{"formula": "SnGeSi", "sg": "C2/m", "case": "-1.6% biaxial strain in the (100) plane", "xc": "r²SCAN", "remark": "without LO-TO splitting", "highest Γ-point phonon frequency [cm-1]": 449}
{"formula": "ZnAuMg", "sg": "Imma", "xc": "PBEsol", "remark": "without LO-TO splitting", "highest Γ-point phonon frequency [cm-1]": 274}
{"formula": "Zr3CdN4", "sg": "I4/mmm", "xc": "MACE-MPA-0 (machine-learned potential)", "remark": "without LO-TO splitting", "highest Γ-point phonon frequency [cm-1]": 466}
{"formula": "AuTa", "sg": "P4/nmm", "case": "uniaxial [100] strain of +2.4%", "xc": "PET-OMAD-S (machine-learned potential)", "remark": "without LO-TO splitting", "highest Γ-point phonon frequency [cm-1]": 173}
{"formula": "Zn2Cu4SiGeS8", "sg": "Pm", "xc": "SevenNet-l3i5 (machine-learned potential)", "remark": "without LO-TO splitting", "highest Γ-point phonon frequency [cm-1]": 471}
{"formula": "ZnSe", "sg": "P3m1", "case": "(0001)-plane biaxial strain: +2%", "xc": "PBEsol", "remark": "without LO-TO splitting", "highest Γ-point phonon frequency [cm-1]": 238, "expt.": "unstrained ZnSe (zinc blende, F-43m): highest zone-centre phonon = 205 cm⁻¹ (powder, 300 K, Raman scattering)"}
{"formula": "CuCdOS", "sg": "P4/nmm", "xc": "HSE03", "remark": "doubtful: it relaxed to a cell whose proportions differ from the given one's by over 8%; without LO-TO splitting", "highest Γ-point phonon frequency [cm-1]": 614}
{"formula": "MnFeO3", "sg": "R3", "xc": "SevenNet-0 (machine-learned potential)", "remark": "without LO-TO splitting", "highest Γ-point phonon frequency [cm-1]": 469}